Calculated properties

- antifluorite Mg2Ge (Fm-3m): r²SCAN+D4 bulk modulus B 57 GPa [observed: bulk modulus 54.6 GPa (single crystal, from measured single-crystal elastic constants)]
- Pb5S2I6 (C2/m): HSE06+D3 calculated smallest direct band-gap energy Eg,dir 2.40 eV [observed: optical gap 2.0 eV (approximate value, reflection spectra)]
- ZrSnS3 (Pnma, no. 62): r²SCANh (remark: without LO-TO splitting) highest Γ-point phonon frequency 338 cm⁻¹ [observed: highest zone-centre phonon 331.5 cm⁻¹ (single crystal, 5 K, Raman)]
- MoOCl2 (C2/m, no. 12): DFT-PBEsol local spin moment on Mo 0.00 Bohr magnetons
- CsCuS6 (P-1, no. 2): r²SCAN+rVV10 E_form -0.42 eV per atom
- Cu2CdSiS4 (Pmn21, no. 31): r²SCAN0 unit-cell parameter a 7.617 Å, unit cell dimension b 6.472 Å, c-axis length 6.244 Å [observed: a = 7.6, b = 6.48, c = 6.25 Å (diffraction, on the paper's own axes)]
- rock-salt NaF, r²SCAN-relaxed geometry: HSE06 with spin-orbit coupling calculated smallest direct band-gap energy Eg,dir 8.61 eV [observed: band gap 11.5 eV (approximate value)]
- gamma-Ni31Si12: vdW-DF-cx V/N 10.7 Å³/atom [observed: volume 11.01 Å³/atom (diffraction)]
- orthorhombic ZnGeN2 (Pna21, no. 33): DFT-PBE V/N 11.7 Å³/atom [observed: volume 11.40 Å³/atom (diffraction)]
- zinc-blende GaSb (F-43m): r²SCAN+D3 longitudinal sound speed cl 4.29 km/s, shear wave velocity 2.51 km/s, Debye temperature TD 270 K [observed: longitudinal speed of sound 4.3 km/s, transverse speed of sound 2.52 km/s, Debye temperature 265 K]
- CdSb (Pbca, no. 61): DFT (LDA) C33 82.8 GPa, C44 14.1 GPa, C66 23.1 GPa
- CaGeO3 perovskite (Pnma): B3LYP C33 329 GPa, C44 125 GPa, C66 143 GPa
- ZrSiS (P4/nmm, no. 129): PET-OMAD, harmonic, on a structure that the potential relaxed and DFT didn't (remark: without LO-TO splitting) highest Γ-point phonon frequency 358 cm⁻¹ [observed: highest zone-centre phonon 347 cm⁻¹ (tetragonal PbFCl-type, single crystal, 300 K, Raman spectroscopy)]
- β-FeB: B3LYP, Reuss's bound, as under hydrostatic pressure bulk modulus B 137 GPa [observed: bulk modulus 248 GPa (powder, X-ray diffraction in a diamond anvil cell to 24 GPa)]
- BaV6O11 (P63/mmc): hybrid DFT (HSE06) V/N 10.9 Å³/atom
- Rb5Li6B11O22 (C2, no. 5): RPBE V/N 13.6 Å³/atom [observed: volume 12.34 Å³/atom (153 K, diffraction)]
- calcite-type ZnCO3: r²SCAN+rVV10 E_form -1.62 eV per atom [observed: formation enthalpy -193.3 kcal/mol (298 K)]
- Bi12SiO20 (I23, no. 197): rVV10 C33 123 GPa, C44 25.4 GPa, C66 25.4 GPa [observed: C44 24.7 GPa]
- CdCl2-type NiCl2 (R-3m): revPBE+D3 (remark: D3 may have made this false) electronic dielectric constant 5.24
- cubic KTaO3: DFT-PBE unit-cell parameter a 4.025 Å [observed: a = 3.99 Å (cubic perovskite, 298 K)]
- L12 YPd3 (Pm-3m): BLYP E_form -0.92 eV per atom [observed: formation enthalpy -316 kJ/mol (give or take 0.067, by direct synthesis calorimetry)]
- KNb3O8 (Cmcm, no. 63): vdW-DF3-opt2 unit-cell parameter a 3.806 Å, unit cell dimension b 21.223 Å, c-axis length 8.941 Å [observed: a = 3.799, b = 21.16, c = 8.903 Å (diffraction, on the paper's own axes)]
- PdH (Fm-3m): r²SCANh unit-cell parameter a 4.091 Å [observed: a = 4.09 Å]
- mixed-valence perovskite CsAuBr3, geometry: r2SCAN-rVV10: DD-r²SCANH (remark: without spin–orbit coupling, which may invert its bands) calculated band gap Eg 0.68 eV [observed: band gap 1.6 eV (optical measurement)]
- CdSb-type ZnSb: PBE0 calculated smallest direct band-gap energy Eg,dir 1.46 eV
- HgIn2S4 (Fd-3m): revPBE calculated band gap Eg 0.28 eV [observed: band gap 2.0 eV (spinel, 300 K, direct, optical)]
- α-V2C: rVV10 unit-cell parameter a 4.559 Å, unit cell dimension b 5.775 Å, c-axis length 5.049 Å [observed: a = 4.567, b = 5.744, c = 5.026 Å (diffraction, on the paper's own axes)]
- fcc Rh: r²SCAN+rVV10 V/N 13.6 Å³/atom [observed: volume 13.75 Å³/atom (diffraction)]
- beta-Ga2O3: PBE0 C33 360 GPa, C44 51.7 GPa, C66 99.7 GPa
- CuInTe2 (I-42d): vdW-DF-cx unit-cell parameter a 6.207 Å, c-axis length 12.450 Å [observed: a = 6.16, c = 12.34 Å (experimental value quoted from Hahn et al.)]
- scheelite-type BaWO4: DFT-PBEsol E_form -2.70 eV per atom [observed: formation enthalpy -407.7 kcal/mol (298 K)]
- gamma-Si3N4 (Fd-3m): AM05 calculated smallest direct band-gap energy Eg,dir 3.35 eV [observed: band gap 4.8 eV (cubic spinel, powder, soft X-ray absorption and emission spectroscopy)]